DFT results

compound & space group & method & calculated band gap [eV] & experiment \\
\hline
Y₄Pt₃Si & Pmm2 & r2SCAN & 0.00 & - \\
Ba2YGaTe5 & Cmc21 & an optimally tuned hybrid with spin-orbit coupling & 1.30 & band gap 1.08 eV (powder, diffuse reflectance) \\